Computed values

- orthorhombic BaCdO2 in Pnma, no. 62: r2SCANh cell volume per atom 16.8 A^3/atom [measured: volume = 16.86 Å³/atom (diffraction)]
- hexagonal Sc5Pb3 in P6_3/mcm, no. 193: r2SCAN+rVV10 shear modulus G 52 GPa, E 126 GPa
- monoclinic ZrTa5C6 in C2/m, no. 12: DFT (r2SCAN) net magnetization 0.00 μB/atom
- tetragonal Pa5Sc3 in P4/mmm, no. 123: DFT (r2SCAN) calculated band-gap energy 0.00 eV
- cubic LaMn7O12: DFT (r2SCAN) B0 208 GPa [measured: LaMn7O12 (C2/m): bulk modulus = 164.2 GPa (powder, 295 K, synchrotron XRD in a diamond-anvil cell with helium)]
- orthorhombic YCu4Al in Cmmm, no. 65: DFT (r2SCAN) B0 118 GPa
- zabuyelite (dilithium carbonate): DFT (r2SCAN) calculated band-gap energy 5.84 eV [measured: optical gap = 7.5 eV (roughly, between 7.1 and 7.6 eV by the onset's assumed shape, at 295 K, by reflection electron energy loss spectroscopy)]
- LaMnAl11 in C2/m: DFT (r2SCAN) calculated band-gap energy 0.00 eV
- monoclinic Ag2HgGeTeSe3 in Cm, no. 8, neutral Ag vacancy (V_Ag): r2SCAN+rVV10 change in net magnetic moment per vacancy 0.00 μB
- monoclinic Ba6Zn2O in P2_1/c, no. 14: r2SCAN+rVV10 (remark: the magnetic order is undecided) largest atom-resolved magnetic moment 0.12 μB, magnetisation μ0M 0.01 T, spin polarization ratio at the Fermi energy (absolute value) 4 %
- TaNi2 in I4/mmm: r2SCAN+rVV10 net magnetization 0.00 μB/atom
- tetragonal PbVO3, start: r²SCAN: spin-polarised G0W0 from r2SCAN lowest empty d level relative to the conduction band minimum (G0W0 on top of r²SCAN) 0.00 eV